The (11$\bar{2}$0) surface plane of ordered Cd$_{0.5}$Zn$_{0.5}$S (P3m1, No. 156) (3.9 Å film) was studied in RPBE, where its electron affinity (EA) equals 3.19 eV. Within revPBE+D3(BJ), a two-dimensional structure of Bi$_{2}$Sb$_{2}$S$_{3}$Te$_{2}$Se (Cm, No. 8) (1 layer) (remark: doubtful) is found to have an electron affinity (EA) of 4.15 eV. Within DFT (r2SCAN), the (110) surface plane of NaCl-type NaI (11.3 Å film) is found to have an electron affinity (EA) of 1.92 eV. Measurements on NaI (Fm-3m) find an electron affinity of 1.5 eV. Within DFT (r2SCAN), a film with its surfaces parallel to the (110) planes of BeSnP$_{2}$ (about 10 Å thick (on the ordered crystal's own axes)) is found to have an electron affinity (EA) of 4.70 eV. The (11$\bar{2}$0) surface plane of MgCd$_{2}$ZnS$_{4}$ (P3m1, No. 156) (10.0 Å film) was studied in PW91, where its electron affinity (EA) equals 3.73 eV. Within PBEsol+D3, the (11$\bar{2}$0) surface plane of Cd$_{2}$PI (P3m1, No. 156) (8.7 Å film) is found to have an electron affinity (EA) of 3.96 eV. A two-dimensional structure of WS$_{2}$ (P6$_{3}$/mmc, No. 194) (2 layers) was studied in DFT (LDA), where its electron affinity (EA) equals 4.21 eV. Experimentally, WS2 (R3m) has an electron affinity of 3.62 eV (film, 1 layer, inverse photoemission with UPS). A two-dimensional structure of SnGeSSe (P2$_{1}$/m, No. 11) (1 layer) was studied in rev-vdW-DF2, where its electron affinity (EA) equals 3.94 eV. The (100) surface plane of Sr$_{2}$MgB$_{2}$S$_{6}$ (C2/m, No. 12) (4.8 Å film) was studied in HSE06@PBE, where its electron affinity (EA) equals 1.99 eV. A sheet of BiSbSe2Te (R3m) (2 layers) was studied in DFT (LDA), where its electron affinity (EA) equals 4.91 eV. Within HSEsol, a neutral Bi antisite on the Te site (Bi$_\text{Te}$) in a sheet of Bi$_{2}$Te$_{2}$Se (35-atom cell) (remark: doubtful) is found to have an electron affinity (EA) of 5.61 eV. The (001) surface plane of rocksalt ScN (9.0 Å film) was studied in optB88-vdW, where its electron affinity (EA) equals 3.37 eV. Within rev-vdW-DF2, a two-dimensional structure of ordered Hf$_{0.5}$Zr$_{0.5}$Se$_{2}$ (P2/c, No. 13) (1 layer) is found to have an electron affinity (EA) of 5.25 eV. Within optB88-vdW, the (11$\bar{2}$0) surface plane of GaBSb$_{2}$ (P3m1, No. 156) (7.9 Å film) is found to have an electron affinity (EA) of 4.28 eV. Within HSE06@PBE, a sheet of BiSbTe3 is found to have an electron affinity (EA) of 4.24 eV. Within DFT-PBEsol, the (0001) surface plane of corundum-type In$_{2}$O$_{3}$ (R$\bar{3}$c, No. 167) (9.8 Å film) is found to have an electron affinity (EA) of 5.20 eV. In the lab, In2O3 (Ia-3) shows an electron affinity of 4.5 eV.